Within r2SCAN+rVV10, GeHgSe2 (space group R3m) is found to have a formation energy of -0.05 eV per atom. Co2Ge2STe3 (space group R3m) was studied in r²SCAN, where its formation energy equals 0.01 eV per atom. Within PBEsol, YLuV2Se8 (space group I-4) is found to have a formation energy of -0.88 eV per atom. Within MACE-MPA-0 (machine-learned potential), AlSbO3 (space group R3m) is found to have a formation energy of -2.18 eV per atom. Within PBEsol+D3(BJ), BaGa2Se2Te2 (space group Cccm) (remark: doubtful: it includes the strain energy of another functional's geometry) is found to have a formation energy of -0.84 eV per atom. Within r²SCAN, Pt5Al3 (space group Cmmm) is found to have a formation energy of -0.96 eV per atom. In the lab, Pt5Al3 (Pbam) shows a formation enthalpy of -704 kJ/mol, or -0.9121 eV/atom (quoted from the de Boer and Pretorius compilations). CdMg2Se3 (space group Immm) was studied in optB86b-vdW, where its formation energy equals -1.02 eV per atom. NbPdSi (space group I4mm) was studied in RPA@r2SCAN, where its formation energy equals -0.40 eV per atom. Li2TlGaTe4 (space group I-4) was studied in PET-OMAD-S+D3(BJ) (machine-learned potential), where its formation energy equals -0.43 eV per atom. Nb3Al5As (space group C2) was studied in PET-OMat-S (machine-learned potential), where its formation energy equals -0.31 eV per atom. VMo2N3 (space group R32) was studied in HSE06, where its formation energy equals -0.63 eV per atom. ordered GaP0.2Sb0.8 (space group R3m) was studied in PET-OMat-S (machine-learned potential), where its formation energy equals -0.15 eV per atom. Within PET-OMat-S+D3(BJ) (machine-learned potential), RbSnAs (space group P3m1) is found to have a formation energy of -0.38 eV per atom. Within PBEsol, SrCu5 (space group F-43m) is found to have a formation energy of 0.08 eV per atom. Ba2SrCaAu (space group P4/mmm) was studied in optB86b-vdW (remark: doubtful: it includes the strain energy of another functional's geometry), where its formation energy equals -0.30 eV per atom. Mg2InNbO6 (space group R3) was studied in MACE-MPA-0 (machine-learned potential), where its formation energy equals -2.54 eV per atom. Within BEEF-vdW, Y2PdCd (space group P4/mmm) is found to have a formation energy of -0.60 eV per atom. La6Sb2BiAs3 (space group C2) was studied in PET-OMat-S (machine-learned potential), where its formation energy equals -1.35 eV per atom. Within WC, AuAg4Sn (space group C2/m) (remark: doubtful: it includes the strain energy of another functional's geometry) is found to have a formation energy of -0.03 eV per atom. ordered MnSb0.2As0.8 (space group Immm) was studied in HSE06, where its formation energy equals -0.33 eV per atom. Within PBEsol, Ag2CaSnS4 (space group I-42m) is found to have a formation energy of -0.70 eV per atom. YScAg2 (space group Fm-3m) was studied in PBEsol, where its formation energy equals -0.31 eV per atom. Within r²SCAN, Rb2PbZnF6 (space group Fm-3m) is found to have a formation energy of -2.74 eV per atom. AlLaNi2As2 (space group P-3m1) was studied in HSE06, where its formation energy equals -0.90 eV per atom.